rock-salt HfC (space group Fm-3m) | r²SCAN | V/N: 12 Å³ per atom
Ir2GeSi (space group Pmn21), -1% uniaxial strain along [100] | GGA-PBEsol | V/N: 15 Å³ per atom
KH$_2$PO$_3$Te (space group Cm, #8), +2.4% strain applied along the [010] axis | r²SCAN | V/N: 17 Å³ per atom
CoNi2Cu2 (space group R3m), +1% biaxial strain in the (0001) plane | EAM (force field) | V/N: 11 Å³ per atom
rock-salt indium phosphide (space group Fm$\bar{3}$m, #225) | LDA | V/N: 20 Å³ per atom; vs experiment: InP (F-43m): volume = 25.41 Å³/atom (diffraction)
VW$_3$ (space group Cmmm, #65), biaxially strained by -1% in the (001) plane | GGA-PBEsol | V/N: 15 Å³ per atom
MgGeN$_2$ (magnesium germanium nitride) (space group P3m1, #156), biaxially strained by +1% in the (0001) plane | PBE+D3(BJ) | V/N: 12 Å³ per atom
HfZrO$_4$ (HZO) (space group P$\bar{4}$m2, #115), +1% strain applied along the [100] axis | GGA-PBE | V/N: 11 Å³ per atom
CdSnSb$_2$ (space group R3m, #160), biaxially strained by -3% in the (0001) plane | GGA-PBE | V/N: 36 Å³ per atom
GaAlP$_2$ (space group P3m1, #156), +0.5% strain applied along the [0001] axis | GFN1-xTB (tight binding) | V/N: 22 Å³ per atom
Sr$_3$CrTaO$_7$ (space group I4mm, #107) | PBE+U | V/N: 14 Å³ per atom
CdZnTe2 (space group P3m1) | PET-OMAD-S+D3(BJ) (machine-learned potential) | V/N: 30 Å³ per atom
C15 LaNi2 (space group Fd-3m), +1.5% biaxial strain in the (111) plane | r²SCAN | V/N: 17 Å³ per atom; vs experiment: unstrained LaNi2 (Fd-3m): volume = 16.29 Å³/atom (diffraction)
Sn$_3$GeO$_8$ (space group C2/m, #12), biaxially strained by +3% in the (010) plane | GGA-PBEsol | V/N: 12 Å³ per atom
CdZnO$_2$ (space group P3m1, #156) | GGA-PBEsol | V/N: 14 Å³ per atom
HfTiSi$_2$ (space group Pmc2$_1$, #26) | GGA-PBEsol | V/N: 16 Å³ per atom
Tl$_2$CdSnTe$_4$ (space group I$\bar{4}$2m, #121), -0.75% strain applied along the [110] axis | MACE-MPA-0 (machine-learned potential) | V/N: 35 Å³ per atom; vs experiment: unstrained Tl2CdSnTe4 (I-42m): volume = 32.02 Å³/atom (175 K, diffraction)
NaTlO$_2$ (space group R$\bar{3}$m, #166) | PET-OMat-S (machine-learned potential) | V/N: 14 Å³ per atom
Cu6AlSn (space group Pmm2), +1.5% uniaxial strain along [001] | SevenNet-0 (machine-learned potential) | V/N: 13 Å³ per atom
AuAg (space group Fd-3m) | GGA-PBE | V/N: 18 Å³ per atom
AgCu2Al (space group R-3m), at 8 GPa | GGA-PBE | V/N: 13 Å³ per atom
Zn (zinc) (space group Fm$\bar{3}$m, #225) | SCAN | V/N: 14 Å³ per atom; vs experiment: Zn (P63/mmc): volume = 15.21 Å³/atom (diffraction)
Pb2SnTiO6 (space group P4mm) | PBE+U | V/N: 14 Å³ per atom
Ta6CN2 (space group P312), -1.2% uniaxial strain along [0001] | PET-OMAD-S (machine-learned potential) | V/N: 13 Å³ per atom
Ta$_2$NbRu$_3$ (space group P4/mmm, #123) | PET-OMAD-S (machine-learned potential) | V/N: 16 Å³ per atom
H-phase Ti$_2$CS, P = 4 GPa | LDA | V/N: 12 Å³ per atom; vs experiment: Ti2CS (P63/mmc) at ambient pressure: volume = 12.49 Å³/atom (diffraction)
ScNbNi$_2$ (space group Pm, #6), +1.5% strain applied along the [001] axis | MACE-MPA-0 (machine-learned potential) | V/N: 15 Å³ per atom
Ta$_2$VMn (space group P2/m, #10), biaxially strained by -1% in the (001) plane | GGA-PBE | V/N: 15 Å³ per atom
PbBiSbTe$_4$ (space group I$\bar{4}$m2, #119), P = 4 GPa | r²SCAN | V/N: 33 Å³ per atom
wurtzite CdSe (space group P63mc), +1.5% biaxial strain in the (0001) plane | GGA-PBEsol | V/N: 28 Å³ per atom; vs experiment: unstrained CdSe (P63mc): volume = 28.05 Å³/atom (diffraction)
hexagonal Na3Bi (space group P63/mmc) | MACE-MPA-0+D3(BJ) (machine-learned potential) | V/N: 30 Å³ per atom
Ru$_2$PtNi (space group P$\bar{6}$m2, #187) | vdW-DF2 | V/N: 15 Å³ per atom